First-principles data

With DFT (PBEsol), we obtain for rock-salt ZrC in Fm-3m a density of 6.725 g/cm^3, a mean NN distance of 2.336 Å, an a of 4.672 Å and an average distance from the Zr site to its 6 nearest neighbors of 2.336 Å. In the lab, it shows a density of 6.73 g/cm³ and a = 4.7 Å. With PBE+D3(BJ), we obtain for MgPbO<sub>2</sub>I<sub>2</sub> in Pmm2 a density of 5.999 g/cm^3, a mean NN distance of 2.429 Å, an a of 3.724 Å, a lattice parameter b of 4.104 Å, a c of 9.369 Å and an average distance from the Pb site to its 4 nearest neighbors of 2.245 Å. Calculations on AgZn<sub>3</sub>SbO<sub>6</sub> in R-3c with DFT (PBEsol) yield a density of 6.393 g/cm^3, a mean NN distance of 1.963 Å, an a of 8.886 Å, a c of 11.89 Å and an average distance from the Ag site to its 6 nearest neighbors of 2.463 Å. Calculations on K<sub>2</sub>AgTiF<sub>6</sub> in Fm-3m with DFT (PBE) (remark: doubtful: the cells may be in different spin or electronic states, so their differences needn't come from the stated change) yield a density of 3.345 g/cm^3, a mean NN distance of 2.249 Å, an a of 8.840 Å and an average distance from the K site to its 12 nearest neighbors of 3.135 Å. Calculations on WTiO<sub>4</sub> in Cmmm with DFT (PBE) yield a density of 7.379 g/cm^3, a mean NN distance of 1.991 Å, an a of 6.685 Å, a lattice parameter b of 6.925 Å, a c of 2.875 Å and an average distance from the Ti site to its 6 nearest neighbors of 1.998 Å. With DFT-LDA, we obtain for Cu in Fm-3m a density of 9.720 g/cm^3, a mean NN distance of 2.485 Å, an a of 3.515 Å and an average distance from the Cu site to its 12 nearest neighbors of 2.485 Å. As measured, it has a density of 8.93 g/cm³ (wire) and a = 3.615 Å (face-centered cubic, 300 K). With PBE+D3(BJ), we obtain for ordered HfSe<sub>1.5</sub>Te<sub>0.5</sub> in Cm (atomic ordering with Cm symmetry) a density of 7.843 g/cm^3 and a mean NN distance of 2.697 Å. Calculations on MoS in P63/mmc with DFT (PBEsol) yield a density of 7.591 g/cm^3, a mean NN distance of 2.485 Å, an a of 3.023 Å, a c of 7.075 Å and an average distance from the S site to its 6 nearest neighbors of 2.485 Å.